DFT results

r2SCAN run on InAg2Mg in P63/mmc, no. 194 finished: nearest neighbours (Ag–Ag) = 2.76 Å, nearest neighbours (Ag–In) = 2.80 Å, nearest neighbours (Mg–Ag) = 2.89 Å
r2SCAN run on InAuS2 in P2/c, no. 13 finished: nearest neighbours (Au–S) = 2.31 Å, nearest neighbours (In–S) = 2.58 Å
r2SCAN run on Ti6IrN in P-1 finished: mean interband ε2 from 800 to 2500 nm = 37
r2SCAN run on HP-Bi2O3 in P31c finished: gap slope with pressure = -22.2 meV/GPa, calculated gap slope with log volume = 0.92 eV, calculated least direct gap slope with log volume = 0.92 eV, hydrostatic bulk modulus = 41.5 GPa [measured: bulk modulus 32.8 GPa (equation of state from high-pressure diffraction)]
r2SCAN run on AuSc3N2 in P63/mmc finished: permittivity at 633 nm (ε1) = -2.4, permittivity at 633 nm (ε2) = 10
r2SCAN run on CoScLuSi2 in C2/m, no. 12 finished: electrons per atom (filled shells, Lu 5d) = 2.3, band centre from the Fermi level (filled shells, Lu 5d) = -2.54 eV, electrons per atom (filled shells, Lu 4f) = 14, band centre from the Fermi level (filled shells, Lu 4f) = -4.57 eV, electrons per atom (filled shells, Sc 3d) = 1.9, band centre from the Fermi level (filled shells, Sc 3d) = -2.21 eV
r2SCAN run on HgGd in Pm-3m, no. 221 finished: states at Fermi level with spin-orbit coupling = 0.77 per eV per atom
r2SCAN with spin–orbit coupling run on AgZnF6 in P-31c finished: magnetic anisotropy constant = 0.037 MJ/m³, magnetic anisotropy energy = 0.023 meV per magnetic atom
r2SCAN+rVV10 run on Ag3TeSe2 in C2/m finished: mean Bader charge (Ag) = 0.26 e, mean Bader charge (Te) = 0.06 e, mean Bader charge (Se) = -0.43 e
r2SCAN run on ScNbW4 in F-43m finished: nearest neighbours (W–W) = 2.66 Å, nearest neighbours (Nb–W) = 3.12 Å, nearest neighbours (Sc–W) = 3.12 Å
r2SCAN run on GaVNi2 in Fm-3m, no. 225 finished: wavelength (dip in reflectance) = 710 nm, reflectance (dip in reflectance) = 43 %
r2SCAN run on Zn16IrY2 in R3m, no. 160 finished: mean Bader charge (Y) = 1.66 e, mean Bader charge (Ir) = -1.23 e, mean Bader charge (Zn) = -0.13 e
r2SCAN run on orthorhombic MgSiO3 perovskite finished: bulk modulus = 257 GPa [measured: bulk modulus 247 GPa (perovskite, single crystal, 298 K, isothermal, K0' = 4, X-ray diffraction compression)]
r2SCAN run on Ga2Cu5Ti in P4/mmm, no. 123 finished: bulk modulus = 147 GPa
r2SCAN run on La4Ag2N in C2/m finished: shear modulus = 17.0 GPa, Young's modulus = 46.1 GPa, Poisson ratio = 0.36, density = 6.89 g/cm³, hydrostatic bulk modulus = 53.2 GPa, universal anisotropy index = 0.94
r2SCAN run on CdSbS2Br in C2/m finished: mean Bader charge (Cd) = 1.05 e, mean Bader charge (Sb) = 1.31 e, mean Bader charge (S) = -0.88 e, mean Bader charge (Br) = -0.59 e
r2SCAN run on AgGeTeO6 in C2/c, no. 15 finished: elastic constant (C46) = -3.6 GPa
r2SCAN run on CeOs2Si2 in I4/mmm finished: mean interband ε2 from 800 to 2500 nm = 33
r2SCAN run on UPH in P-6m2, no. 187 finished: states at the Fermi level per eV per atom of its element (U 6d) = 0.025, states at the Fermi level per eV per atom of its element (U 5f) = 0.14, states at the Fermi level per eV per atom of its element (P 3p) = 0.007, states at the Fermi level per eV per atom of its element (H 1s) = 0.002
r2SCAN run on Sc3Cu2Ag3 in P-62m finished: wavelength (dip in reflectance) = 720 nm, reflectance (dip in reflectance) = 52 %
r2SCAN run on Pd7P in Aea2, no. 41 finished: resistivity times mean free path along worst axis = 32.8 ×10⁻¹⁶ Ω m²
r2SCAN run on Rh4ThCa in F-43m, no. 216 finished: mean Bader basin volume (Ca) = 12.1 Å³, mean Bader basin volume (Th) = 21.3 Å³, mean Bader basin volume (Rh) = 18.6 Å³
r2SCAN run on Al2WTi3 in P4/mmm, no. 123 finished: log moment slope with log volume = 4.89, hydrostatic bulk modulus = 140 GPa
r2SCAN+U run on PuRbFr2Cl6 in Fm-3m, no. 225 finished: calculated least direct gap = 2.08 eV, calculated band gap with spin-orbit coupling = 1.81 eV